Simulation summary

According to r²SCAN+rVV10, KNa2TaS4 (P-421c) has an atomic volume of 24.2 Å³/atom.
According to r²SCAN+rVV10, MgSn2F6 (Fm-3m) has an atomic volume of 12.7 Å³/atom.
At the r2SCAN level, Zr4CON2 (R-3m) shows an atomic volume of 12.3 Å³/atom.
At the r2SCAN level, ScP (P-6m2) shows an atomic volume of 19.6 Å³/atom. In experiments on ScP (Fm-3m), the volume is 18.74 Å³/atom (diffraction).
According to PBE, MgMnB4 (Cmmm) has an atomic volume of 8.7 Å³/atom.
According to r2SCAN, CaBiH (P4/nmm) has an atomic volume of 22.4 Å³/atom.
At the r²SCAN+rVV10 level, NaCu3Se2 (C2/m) shows an atomic volume of 17.8 Å³/atom.
According to r²SCAN+rVV10, LiClF2 (C2/c) has an atomic volume of 14.0 Å³/atom.
At the optB86b-vdW level, NbO2Cl (Ama2) shows an atomic volume of 16.1 Å³/atom.
At the r²SCAN+rVV10 level, PrAgCl4 (P3) shows an atomic volume of 22.8 Å³/atom.
At the r2SCAN level, LiCuP (P4/nmm) shows an atomic volume of 14.0 Å³/atom.
At the r2SCAN level, WAlC2 (P-6m2) shows an atomic volume of 10.2 Å³/atom.
At the r2SCAN level, KGeF5 (P212121) shows an atomic volume of 14.2 Å³/atom.
At the rev-vdW-DF2 level, Bi4PdSe6 (R-3m) shows an atomic volume of 26.9 Å³/atom.
At the r2SCAN level, K2CuP (Cmcm) shows an atomic volume of 26.1 Å³/atom.
According to r2SCAN, Mg2SnSiP4 (I-4) has an atomic volume of 22.9 Å³/atom.
According to PBE, AgSrN (P4_2/mmc) has an atomic volume of 20.2 Å³/atom.
According to r2SCAN, Zn(OH)F (Cc) has an atomic volume of 12.9 Å³/atom. As measured, Zn(OH)F (Pnma) has a volume of 9.38 Å³/atom (diffraction).
At the r2SCAN level, Ba2PtBi (Fm-3m) shows an atomic volume of 34.2 Å³/atom.
According to r2SCAN, Li2MgSbH (R3m) has an atomic volume of 20.3 Å³/atom.
At the r²SCAN+rVV10 level, PdBr2 (Pnnm) shows an atomic volume of 27.2 Å³/atom. Experiment gives PdBr2 (C2/c) a volume of 27.39 Å³/atom (diffraction).
According to r2SCAN, SrNbVO6 (Cm) has an atomic volume of 13.8 Å³/atom.
At the r2SCAN level, Pt2BeSi3 (P-4m2) shows an atomic volume of 15.0 Å³/atom.
At the r²SCAN+rVV10 level, TaNbS6 (P-1) shows an atomic volume of 19.1 Å³/atom.